Calculated properties

| Crystal | Space group | Case | Method | Result | expt. |
|---|---|---|---|---|---|
| CaTa2Ir2 | I4/mmm | - | DFT (r2SCAN) | shear modulus μ 59 GPa; modulus of elasticity 158 GPa | - |
| Hf3Se2 | No. 139 | - | vdW-DF-cx | mean atomic volume 20.5 Å^3/atom | - |
| BaLaCuS3 | No. 62 | - | DFT (r2SCAN) | theoretical density 5.07 g/cm^3; signed distance to the hull of all other phases (positive above) -49 meV atom⁻¹; cohesive energy E_c 5.12 eV/atom | - |
| Ba2SrIr | No. 71 | - | r2SCAN+rVV10 | ΔH_f -0.17 eV/atom | - |
| CsHgScTe3 | No. 63 | (010) facet | r2SCAN+rVV10 | VBM depth below vacuum 2.51 eV | - |
| La2Pd4GaGe3 | No. 115 | - | DFT (r2SCAN) | B_0 116 GPa | - |
| HgZnB4C16N16 | P-3m1 | - | HSE06+D3 | calculated band gap 6.44 eV | - |
| O'3-NaNiO2 | - | - | r2SCAN+U+rVV10 | B_0 132 GPa | bulk modulus = 119.6 GPa (monoclinic Jahn-Teller distorted layered, 290 K, high-pressure neutron powder diffraction) |
| TmBiPo3 | R-3m | no spin | r2SCAN+rVV10 | theoretical density 9.12 g/cm^3 | - |
| beta-quartz SiO2 | - | - | hybrid DFT (HSE06) | calculated band gap 7.50 eV | SiO2 (phase not stated): band gap = 9.0 eV (300 K) |
| Sr7CaMnTi7O24 | No. 160 | - | r2SCAN+U+rVV10 | largest local moment 2.56 μB; saturation magnetization 0.00 T; E(lowest non-FM order) − E(FM) -3 meV per magnetic atom | - |
| Hf3Sn2 | No. 127 | (211) facet | DFT (r2SCAN) | workfunction 4.13 eV | - |